## tetragonal InYN₂ [#129], ε_biax = +0.75% in the (001) plane
PBE results
remark: doubtful
mean electronic relative permittivity: 9.981

## Ga2AlN3 [P63mc]
r2SCAN results
mean electronic relative permittivity: 5.066
long-wavelength refractive index (mean over directions): 2.251
birefringence (extraordinary less ordinary index): 0.031

## orthorhombic TiSrO₃ [#38]
PBEsol results
mean electronic relative permittivity: 6.243
long-wavelength refractive index (mean over directions): 2.499
lowest optical phonon at the zone centre (negative if imaginary): -50.28 cm⁻¹
expt.: TiSrO3 (Pm-3m): electronic permittivity 6.1 (refractive index squared), refractive index 2.3977 (at 610 nm)

## cubic In₃AlP₄ [#215], +2% strain along the [110] axis, no transverse cell relaxation
PBEsol results
remark: doubtful
mean electronic relative permittivity: 10.52
long-wavelength refractive index (mean over directions): 3.243

## tetragonal ZrHfO₄ [#115], ε_biax = -3% in the (100) plane
r2SCAN results
mean electronic relative permittivity: 4.968
long-wavelength refractive index (mean over directions): 2.229

## zinc-blende BP
PBEsol results
mean electronic relative permittivity: 9.308
long-wavelength refractive index (mean over directions): 3.051
birefringence (extraordinary less ordinary index): 0.000
expt.: electronic permittivity 8.6 (zincblende), refractive index 3.34 (at 458 nm, 298 K, Brewster angle)

## rhombohedral NbAgO₃ [#161]
PBEsol results
mean electronic relative permittivity: 7.254
long-wavelength refractive index (mean over directions): 2.693

## zinc-blende AlP [#216], constrained to the GaP lattice
LDA results
mean electronic relative permittivity: 8.291
long-wavelength refractive index (mean over directions): 2.879
birefringence (extraordinary less ordinary index): 0.000
expt.: unstrained AlP (sphalerite, F-43m): electronic permittivity 7.5 (derived from refractive index measurements); unstrained AlP (zincblende, F-43m): refractive index 3 (300 K)

## trigonal Ti₂Si₃C₅ [#156], -1% [0001] uniaxial strain
r2SCAN results
mean electronic relative permittivity: 10.27
long-wavelength refractive index (mean over directions): 3.205

## tetragonal AlKF₄ [#119], sheared by +3% between the [100] and [001] axes
r2SCAN+D4 results
mean electronic relative permittivity: 1.770

## alpha-AlLiO₂
LDA results
mean electronic relative permittivity: 3.115
long-wavelength refractive index (mean over directions): 1.765
birefringence (extraordinary less ordinary index): -0.054
expt.: AlLiO2 (orthorhombic, Pna21): refractive index 1.615 (at 589 nm, greatest principal value)

## alpha-PbO2-type SnO₂, under biaxial strain of +2% in the (010) plane, other dimensions fixed
PBEsol results
remark: doubtful
mean electronic relative permittivity: 5.287
long-wavelength refractive index (mean over directions): 2.299
expt.: unstrained SnO2 (P42/mnm): electronic permittivity 4.05 (average over crystal directions), refractive index 1.997 (at 589 nm)